Calculations on disodium sulfate-V (non-spin-polarized) with r2SCAN+U yield an average volume per atom of 12.5 Å^3/atom. Measurements on Na2SO4 (Fddd) find a volume of 12.67 Å³/atom (diffraction).

Calculations on Al2 Mg1 Sc1 (P4/mmm) (species: N2 O2) with DFT (r2SCAN) yield a −ΔE_rxn for N2 uptake of 6.86 eV per molecule, a N2 mass uptake (step 1) of 3.8 %, a −ΔE_rxn for O2 uptake of 11.89 eV per molecule and an O2 mass uptake (step 1) of 13.0 %.

Calculations on the (20-1) surface of CrTa2S6 (C2/m) with r2SCAN+rVV10 yield a vacuum work function of 5.36 eV.

Calculations on cubic molybdenum monocarbide (Fm-3m) with DFT (r2SCAN) yield a magnetization M of 0.00 μB/atom.

With the study of a defect (r2SCAN, against HSE06's band edges, with one trapped carrier's self-interaction removed), we obtain for substitutional fluorine on the oxygen site in thorium brannerite (ThTi2O6) an E_f(defect) at E_F = (E_V + E_C)/2 for the most favorable chemical potentials of -1.32 eV.

With RPBE, we obtain for the (201) face of Cu1 Mg2 Pd5 (Pbam) (remark: on (201), next to Pd) a RPBE activation energy for H2* dissociation of 0.05 eV and a H2 dissociation TS energy (RPBE) of -0.06 eV.

Calculations on chromium gallium carbide MAX phase with DFT (LDA) yield a bulk elastic modulus of 218 GPa. Measurements on it find a bulk modulus of 188 GPa (MAX phase).

Calculations on the (012) face of Al1 Rh6 Ti5 (Immm) with DFT (r2SCAN) yield a vacuum work function of 3.76 eV.

Calculations on the (01-15) face of In3 Te2 (R-3m) with DFT (r2SCAN) yield a vacuum work function of 4.33 eV.

With an optimally tuned hybrid, we obtain for Bi1 Dy1 Se3 (R3m) (remark: 4f levels left out) a calculated band-gap energy of 1.54 eV.

Calculations on the (101) face of Ag2 Ge1 Te3 (Imm2) with r2SCAN+rVV10 yield a surface energy σ of 0.39 J/m2.

Calculations on the (010) face of C3 Nb1 Ti2 (Pnma) with DFT (r2SCAN) (remark: on (010), O next to Ti, H to C and Ti) yield a r2SCAN H2O* dissociation barrier of 0.54 eV and an E_TS for H2O dissociation in r2SCAN of -0.06 eV.

With DFT (r2SCAN), we obtain for Au1 Y2 Zn16 (R3m) a magnetization M of 0.00 μB/atom.

Calculations on Al4 Fe1 Sc2 Si2 (I4/mmm) with DFT (r2SCAN) yield an average volume per atom of 16.6 Å^3/atom.

Calculations on Al1 As1 Se1 Zn1 (Pmn2_1) with DFT (r2SCAN) yield a volumetric mass density of 4.49 g/cc, an energy relative to competing phases of 2 meV/atom and a cohesive energy per atom of 3.35 eV/atom.

With DFT (PBEsol), we obtain for Bi1 Sc4 Te3 (I4/mmm) a volumetric mass density of 6.44 g/cc, an energy relative to competing phases of 50 meV/atom and a total density of states (TDOS) at E_F of 0.61 per eV per atom.